Simulation summary

| Crystal | Symmetry | Case | expt. | Theory | Remark | Result |
|---|---|---|---|---|---|---|
| Zr$_4$Ru | I4/m | - | - | r²SCAN+SOC | - | density of electronic states g(E) within roughly 0.2 eV on either side of the Fermi level 1.055 states/eV per atom |
| CaTaVO6 | Cm | - | - | DFT-PBEsol | - | calculated density 4.225 g/cm^3; average nearest-neighbor distance 1.826 Å; lattice constant b 3.710 Å; cell length c 7.390 Å; average bond length from V to its 5 closest atoms 1.836 Å; average bond length from Ta to its 5 closest atoms 1.932 Å |
| MoSi | P4/nmm | - | - | N12 | - | density of electronic states g(E) within roughly 0.2 eV on either side of the Fermi level 0.391 states/eV per atom; mean Fermi speed 3.963 10⁵ m/s; direction-averaged Drude plasma frequency 3.688 eV; bare in-plane plasma frequency ω$_p$,ab 3.825 eV; bare c-axis plasma frequency ω$_p$,c 3.398 eV; orientation-averaged ρλ product 17.49 10⁻¹⁶ Ω m² |
| ReOs | Pmma | - | - | DFT (r2SCAN) | - | density of electronic states g(E) within roughly 0.4 eV on either side of the Fermi level 0.638 states/eV per atom; isotropic shear modulus μ (Hill approximation) 247.7 GPa; VRH-averaged elastic modulus E 621.0 GPa; maximum phonon frequency at Γ (simulation cell) 199.9 1/cm; alloy formation energy referenced to the P63/mmc phases of rhenium and osmium -103.0 meV atom⁻¹; polycrystalline Poisson's ratio ν (Hill average) 0.253 |
| TaAl2Cu | P4/mmm | - | - | SCAN | - | V/N 14.4 Å3/atom |
| Ba2LaNbO6 | I4/m | - | - | hybrid DFT (HSE06) | - | calculated direct band gap 4.730 eV |
| In3Al2Ga2SbAs6 | Cm | - | - | PBEsol+D3 | doubtful: it includes the strain energy of another functional's geometry | mixing energy relative to In$_3$Ga$_4$SbAs$_6$ and In$_3$Al$_4$SbAs$_6$ in the Cm structure -1.340 meV atom⁻¹ |
| Sc$_4$CuPd$_3$ | P4/mmm | - | - | DFT (r2SCAN) | - | ρ$_{ph}$(300 K) in the ab plane 12.61 μΩ-cm; c-axis resistivity due to electron-phonon scattering at 300 K 28.88 μΩ-cm; dimensionless electron–phonon coupling λ$_{el}$-ph 0.354; electron mean free path at 300 K 7.234 nm |
| Zn2CdHgS3Se | Pm | +2.4% biaxial strain in the (001) plane | - | PET-OMAD-S (machine-learned potential) | without LO-TO splitting | top zone-centre optical mode 300 1/cm |
| RbSrSb | P4/nmm | - | - | PET-OMat-S (machine-learned potential) | - | C44 4.30 GPa; polycrystalline Poisson's ratio ν (Hill average) 0.303; longitudinal acoustic velocity (polycrystalline average) 2.646 km s⁻¹; transverse elastic wave velocity in the polycrystal 1.406 km s⁻¹; Debye temperature from elastic constants 130.0 K |
| ZnO2 | Pa-3 | -0.5% biaxial strain in the (110) plane | - | mTASK | - | calculated direct band gap 4.059 eV |
| Mn$_3$GaN (manganese gallium nitride) | Pm-3m | - | - | MACE-MPA-0 (machine-learned potential) | - | ΔE$_f$ -0.37 eV per atom |
| ceria (cerium(IV) oxide) | - | -4.5% biaxial strain in the (110) plane | unstrained CeO2 (Fm-3m): volume 13.18 Å³/atom (298 K, diffraction) | LDA+U | - | V/N 12.6 Å3/atom |
| InGa$_3$Al$_2$Sb$_6$ | Pmm2 | - | - | DFT (r2SCAN) | - | K$_0$ 52 GPa |
| Fe$_2$Pt | Fd-3m | - | - | DFT-PBEsol | - | softest optical mode frequency at q = 0 (negative if unstable) 121.1 1/cm |
| K2HgSnTe4 | I-42m | - | - | PET-OMAD-S (machine-learned potential) | - | C44 4.61 GPa; polycrystalline Poisson's ratio ν (Hill average) 0.300; longitudinal acoustic velocity (polycrystalline average) 2.311 km s⁻¹; transverse elastic wave velocity in the polycrystal 1.236 km s⁻¹; Debye temperature from elastic constants 128.2 K |